First-principles data

NaLaMn2O6 (space group P4/mmm), +1.6% uniaxial strain along [110] / MACE-MPA-0 (machine-learned potential) (remark: not the ground state) / energy relative to the unstrained cell: 1.961 meV/atom / uniaxial stress, positive in tension: 3.391 GPa
Sr2CaTi3O9 (space group P4/mmm, tetragonal), at 3 gigapascals / rigid-ion Morse (force field) / volume: 11.6 Å³ per atom
ZnTiCo6C2 (space group P4/mmm, tetragonal) / MACE-MPA-0 (machine-learned potential) (remark: without LO-TO splitting) / highest zone-center phonon: 663 cm⁻¹
CoAuAl3 (space group P3m1, trigonal), under uniaxial strain of -1% in the [0001] direction / LDA / volume: 14.6 Å³ per atom
ordered AlP0.5As0.5 (space group P3m1, trigonal), -1% equibiaxial strain in (0001) / GFN1-xTB (tight binding) / energy relative to the unstrained cell: 2.028 meV/atom / mean in-plane stress, positive in tension: -1.532 GPa
rhombohedral MoS2, under uniaxial strain of +1.6% in the [11-20] direction / PBE+D3(BJ) / volume: 17.3 Å³ per atom; vs lab value: unstrained MoS2 (R3m): volume = 17.68 Å³/atom (diffraction)
BaCaTa2O6 (space group I-42m, tetragonal) / PBE / volume: 13.5 Å³ per atom
NaAgFeO2 (space group Cmc21, orthorhombic) / r²SCAN / magnetic moment: 0.80 μB per atom
TiV4Si3 (space group I4/mcm) / revTPSS / volume: 13.1 Å³ per atom
YScInN3 (space group C2/m, monoclinic) / r²SCAN / shortest distance from Sc to its first shell of neighbours: 2.249 Å / longest distance from Sc to its first shell of neighbours: 2.369 Å
YPdScO4 (space group I4mm, tetragonal) / MACE-MPA-0 (machine-learned potential) / formation energy: -2.59 eV per atom
Fe7Pd (space group Cmmm, orthorhombic), under uniaxial strain of +1% in the [100] direction / EAM (force field) / energy relative to the unstrained cell: 0.424 meV/atom / uniaxial stress, positive in tension: 1.118 GPa
K4NiCo2O6 (space group C2/m) / PBE+U / volume: 17.3 Å³ per atom
Sr2RuNbO6 (space group I4/m, tetragonal) / rSCAN / density of states within about 0.2 eV of the Fermi level: 0.318 states/eV per atom / spin polarisation near the Fermi level: -99.88 % / largest spin moment on one atom: 0.819 μB
SrCaSn2O6 (space group P4/mmm) / PBE / electron effective mass: 0.19 electron masses
NiI2 (space group C2/m, monoclinic), under uniaxial strain of -0.8% in the [100] direction / rVV10 / longest distance from I to its first shell of neighbours: 2.773 Å / mean transverse strain: 0.225 %